First-principles data

Q: What does HISS give for 1T-NbTe₂ (uniaxial [11-20] strain of -2.4%, laterally clamped)?
A: The electronic density of states near the Fermi level (within about 0.2 eV) is 0.475 states/eV per atom and the Fermi-surface average of vF is 6.086 10⁵ m/s.

Q: What does DFT-HSE06 give for orthorhombic Ti₂Ba₃O₇ (Imm2, no. 44) ((010) plane strained biaxially by -3%)?
A: The calculated band-gap energy is 3.47 eV.

Task: estimate the DFT-HSE06 result for rhombohedral GaV₂C (R-3m, no. 166) (remark: without LO-TO splitting).
Answer: ω_max(Γ) 727 cm⁻¹

Q: What does MACE-MPA-0 (machine-learned potential) give for orthorhombic Ni₃Ir₃Hf₂ (Pmmm, no. 47) ((010) plane strained biaxially by +1.5%)?
A: The elastic strain energy is 6.537 meV/atom and the half-trace of the in-plane stress tensor (compression negative) is 4.673 GPa.

Q: What does BEEF-vdW give for orthorhombic SnCdPb₂Te₄ (Imma, no. 74) (ordering with Imma symmetry, 46% of pairs unlike) (remark: doubtful: it includes the strain energy of another functional's geometry)?
A: The energy relative to the Cmmm ordering is -9.563 meV/atom.

Q: What does DFT-HSE06 give for tetragonal InAu₅ (P4/mmm, no. 123)?
A: The calculated band-gap energy is 0.00 eV.

Q: What does DFT-HSE06 give for rhombohedral Pt₆Te₅S (R32, no. 155) (at the lattice parameters of Pd₆Te₅S)?
A: The calculated band-gap energy is 0.00 eV.

Task: estimate the DFT-r2SCAN result for Ga4SiC4 (P63mc).
Answer: ρ 5.497 g/cm^3, avg. NN distance rNN 1.968 Å, lattice parameter a 3.304 Å, length of lattice vector c 22.70 Å and avg. 1NN shell distance (Ga site) 2.075 Å

Q: What does DFT-HSE06 give for antiperovskite InSc₃N (P = 1.5 GPa)?
A: The cell volume per atom is 17.4 Å³/atom.
Experimentally, InSc3N (Pm-3m) at ambient pressure has a volume of 17.60 Å³/atom (diffraction).

Q: What does DFT-PBEsol give for Zr8Ag4Zn3Hg (Immm)?
A: The cell volume per atom is 18.7 Å³/atom.

Q: What does DFT-PBEsol give for MgCd2Zn2O5 (P1) (Cm order)?
A: The calculated band-gap energy is 0.42 eV.

Task: estimate the PET-OMAD-S+D3(BJ) (machine-learned potential) result for Li2AlBSe4 (I-4).
Answer: cell volume per atom 19.4 Å³/atom

Task: estimate the rev-vdW-DF2 result for rhombohedral MoTaS₂Te₂ (R3m, no. 160).
Answer: electronic density of states near the Fermi level (within about 0.2 eV) 0.582 states/eV per atom

Task: estimate the DFT-PBEsol result for rhombohedral Co₆Ta₇ (R-3m, no. 166) ((0001) plane strained biaxially by +0.5%).
Answer: calculated band-gap energy 0.00 eV

Task: estimate the DFT-PBEsol result for tetragonal GaZnCo₂Pt₂Hf₂ (P-4m2, no. 115) (P = 1.5 GPa).
Answer: lattice parameter a 4.398 Å, length of lattice vector c 6.098 Å, ρ 14.08 g/cm^3, avg. NN distance rNN 2.674 Å, smallest first-neighbour distance of hafnium 2.672 Å and longest center-to-vertex distance in the Hf coordination polyhedron 2.680 Å

Q: What does PBEsol+DMFT give for Mn4FeRu3Ni4Sn4 (P-43m)?
A: The maximum dynamically screened moment of a d shell in the paramagnetic state is 3.628 μB and the largest instantaneous d-shell magnetic moment is 3.770 μB.

Q: What does HSE03 give for orthorhombic CBrN (Imm2, no. 44)?
A: The effective mass of electrons is 0.74 m0.

Q: What does PBEsol+SOC give for monoclinic wolframite-type WCuO₄ (remark: not the ground state)?
A: The net magnetization is 0.16 μB per atom.

Task: estimate the DFT-PBEsol result for orthorhombic Co₅Mn₂Si (Pbam, no. 55) (remark: doubtful: it relaxed to a cell whose proportions differ from the given one's by over 8%).
Answer: calculated band-gap energy 0.00 eV

Q: What does DFT-r2SCAN give for trigonal PdV₂AsS₄ (P312, no. 149)?
A: The calculated band-gap energy is 0.00 eV.

Task: estimate the DFT-HSE06 result for hexagonal Al₂PtIrMg₄ (P-6m2, no. 187) ((0001) plane strained biaxially by +1%).
Answer: electronic density of states near the Fermi level (within about 0.2 eV) 0.352 states/eV per atom and half-trace of the in-plane stress tensor (compression negative) 2.313 GPa

Task: estimate the DFT-PBEsol result for monoclinic Bi₄P₃Se (Pm, no. 6).
Answer: E_form 0.00 eV/atom

Task: estimate the SevenNet-l3i5 (machine-learned potential) result for Sc4FeSeS2 (P2/m) (remark: without LO-TO splitting).
Answer: ω_max(Γ) 307 cm⁻¹

Q: What does v2-sregTM give for tetragonal Al₅Mn₂Mo (I4/mmm, no. 139)?
A: The net magnetization is 0.53 μB per atom.

Q: What does DFT-r2SCAN give for tetragonal PtNiFe₂ (P4/mmm, no. 123)?
A: The E_form is -0.24 eV/atom.

Q: What does DFT-HSE06 give for BaZrAs2 (P63/mmc) (-1% biaxial strain in the (10-10) plane)?
A: The calculated band-gap energy is 0.00 eV.

Task: estimate the MACE-MPA-0 (machine-learned potential) result for trigonal ordered Hf₁.₅Zr₀.₅SiTe (P3m1, no. 156).
Answer: E_form -0.78 eV/atom

Q: What does DFT-PBEsol give for tetragonal Pt₂Ag₅ (I4/mmm, no. 139)?
A: The compression modulus is 154 GPa.

Q: What does PBE0 give for K4Ca4AsP3 (Pmm2)?
A: The calculated band-gap energy is 2.93 eV.

Task: estimate the DFT-r2SCAN result for full-Heusler SnNi₂Lu.
Answer: C44 52.22 GPa, isotropic Poisson ratio (VRH) 0.341, speed of sound (longitudinal, polycrystalline) 4.269 km/s, shear sound speed (polycrystalline) 2.099 km/s and elastic Debye temperature θD 278.8 K

Task: estimate the DFT-PBEsol result for trigonal Al₂Fe₃Si (P-3m1, no. 164).
Answer: cell volume per atom 11.0 Å³/atom

Q: What does BEEF-vdW give for Au2CuSn (R3m)?
A: The cell volume per atom is 20.3 Å³/atom.